Simulation summary

formula & symmetry & system & functional & remark & result & measured \\
\hline
ordered ZnS$_{0.75}$Se$_{0.25}$ & P3m1, #156 & +2% strain along the [0001] axis, no transverse cell relaxation & DFT-LDA & - & directional harmonic mean hole mass ⟨1/m$_{h}$*⟩⁻¹ 0.351 m₀; E$_{strain}$ 2.758 meV/atom; axial stress under uniaxial loading (tensile positive) 2.954 GPa & - \\
AgBGe & P63/mmc & - & DFT (PBE) & - & electronic density of states near the Fermi level (within about 0.2 eV) 0.154 states/eV per atom & - \\
monoclinic tungsten trioxide & P2$_{1}$/c, #14 & under uniaxial strain of -0.8% in the [100] direction & DFT (PBE) & - & computed direct gap E$_{g}$,dir 1.153 eV & unstrained WO3 (P21/c): smallest direct gap 3.5 eV (direct optical gap, photoelectrochemical) \\
AgF$_{3}$Rb & Pm$\bar{3}$m, #221 & input structure: Cmmm, No. 65 & SevenNet-0 (machine-learned potential) & - & Poisson's ratio (Voigt–Reuss–Hill average) 0.362; polycrystalline P-wave velocity 3.503 km s⁻¹; isotropic aggregate V$_{S}$ 1.627 km s⁻¹; Θ$_{D}$ (elastic) 210.6 K & - \\
Cr$_{3}$FeO$_{6}$ & R3, #146 & (0001) plane strained biaxially by -2% & DFT (PBE) & - & magnetization M 0.2 μB per atom & - \\
CuGeO2 & P4/nmm & - & r2SCAN meta-GGA & doubtful: it includes the strain energy of another functional's geometry & formation energy per atom -0.7 eV/atom & - \\
Ti5C2N3 & I4/mmm & -1% biaxial strain in the (110) plane & optB86b-vdW & - & electronic density of states near the Fermi level (within about 0.2 eV) 0.332 states/eV per atom & - \\
β-indium monoselenide & - & - & PBE+D3(BJ) & without LO-TO splitting & highest phonon wavenumber at q = 0 (without LO–TO splitting) 225 1/cm & highest zone-centre phonon 227 cm⁻¹ (micro-Raman at room temperature) \\
F$_{6}$InLiTl$_{2}$ & Fm$\bar{3}$m, #225 & - & r2SCAN meta-GGA & - & ε$_{∞}$ (isotropic average) 2.942; directionally averaged long-wavelength refractive index 1.715; optical birefringence (extraordinary minus ordinary) 0.000 & - \\
InAl2P3 & P3m1 & - & PET-OMAD-S (machine-learned potential) & - & elastic constant C$_{44}$ 31.29 GPa; Poisson's ratio (Voigt–Reuss–Hill average) 0.294; Vickers hardness (empirical model) 5.478 GPa; polycrystalline P-wave velocity 6.148 km s⁻¹; isotropic aggregate V$_{S}$ 3.321 km s⁻¹; Θ$_{D}$ (elastic) 393.7 K & - \\
ordered Ge$_{1.5}$Si$_{1.5}$N$_{4}$ & P$\bar{6}$, #174 & +3% strain along the [0001] axis, no transverse cell relaxation & DFT (PBEsol) & - & directional harmonic mean hole mass ⟨1/m$_{h}$*⟩⁻¹ 1.198 m₀; axial stress under uniaxial loading (tensile positive) 12.94 GPa & - \\
SrHfP2 & R-3m & at 1.5 GPa & DFT (PBEsol) & - & ΔV/V$_{0}$ -1.723 % & - \\
ClO$_{8}$Pb$_{2}$Se$_{2}$V & P2$_{1}$, #4 & pressurized to 6 GPa & r2SCAN meta-GGA & - & volume per atom 14 Å³/atom & ClO8Pb2Se2V (P21) at ambient pressure: volume 15.75 Å³/atom (293 K, diffraction) \\
N$_{3}$Sc$_{2}$Y & C2/m, #12 & - & DFT (PBE) & - & lattice parameter a 17.08 angstrom; b 3.288 angstrom; c lattice constant 5.697 angstrom; volumetric mass density 4.863 g/cm3; average nearest-neighbor distance 2.292 angstrom; angle between the a and c axes of the conventional cell 109.5 ° & - \\
MoN$_{3}$TiV & Imm2, #44 & pressurized to 6 GPa & r2SCAN meta-GGA & - & d$_{max}$ from Ti to its first coordination shell 2.099 angstrom; ΔV/V$_{0}$ -1.825 % & - \\
ordered InP$_{0.5}$Sb$_{0.5}$ & P$\bar{4}$m2, #115 & - & PBEsol+D3(BJ)-ATM & - & frequency of the lowest Γ-point optical mode (negative values denote imaginary frequencies) 42.98 1/cm & - \\